Calculated properties

1. SnSe2, sheet, +2% biaxial strain in its plane: PBE average nearest-neighbor distance ⟨d_NN⟩ 2.768 Å, thickness between the outermost atoms 3.143 Å, shortest bond length from Sn to its first coordination sphere 2.768 Å, maximum first-shell bond length around tin 2.768 Å
2. B2 FeAl, ε_biax = -1.2% in the (001) plane: PBE atomic volume 11.7 Å³/atom; vs lab value: unstrained FeAl (Pm-3m): volume 12.32 Å³/atom (diffraction)
3. trigonal CsW3Cl9 in No. 147, ε_biax = +0.8% in the (0001) plane: r²SCAN (remark: doubtful: the average over energy may be far from the value at the Fermi level itself, and can even change the other way) N(E) within ~0.4 eV of E_F 0.357 states/eV per atom
4. Bi2Te2Se, ultrathin sheet, +1.6% in-plane biaxial strain: LDA directional harmonic mean hole mass ⟨1/m_h*⟩⁻¹ 0.521 m_0, ΔE vs. the undeformed cell 3.380 meV atom⁻¹, mean normal membrane stress (tension positive) 1.227 N/m
5. monoclinic MgCd2HgTe4 in No. 8: PBEsol directional harmonic mean hole mass ⟨1/m_h*⟩⁻¹ 0.163 m_0
6. trigonal MnTiPSb in No. 156, at p = 2 GPa: PBEsol atomic volume 16.3 Å³/atom
7. monoclinic Ta2W2Ge3Si5 in No. 6: PET-OMAD-S (machine-learned potential) formation enthalpy -0.32 eV atom⁻¹
8. monoclinic NbW3O8 in No. 10, lattice parameters set to NbTi3O8 values: PBEsol N(E) within ~0.4 eV of E_F 0.546 states/eV per atom
9. Ti2NbCo8Cu in Pmm2: LDA N(E) within ~0.4 eV of E_F 1.360 states/eV per atom
10. triclinic Al5InAs3P3 in No. 1, +3.6% axial strain along [100] at fixed cross-section: PBEsol ΔE vs. the undeformed cell 11.86 meV atom⁻¹, uniaxial normal stress (compression negative) 4.640 GPa
11. Na2Se in P63/mmc: PBEsol theoretical minimum direct band gap 1.016 eV
12. rhombohedral TiCu in No. 166: EAM (force field) (remark: doubtful: it relaxed to a cell whose proportions differ from the given one's by over 8%) elastic stiffness c44 32.57 GPa, Poisson's ratio (Hill) 0.355, longitudinal acoustic velocity (polycrystalline average) 4.579 km/s, v_t (polycrystal) 2.171 km/s, θ_D^el 294.7 K; vs lab value: Cu0.5Ti0.5 (alloy, amorphous): Debye temperature 326 K (calorimetric, melt-spun ribbon, from low-temperature T^3 term, pulse calorimetry); TiCu (amorphous): Poisson's ratio 0.36 (293 K)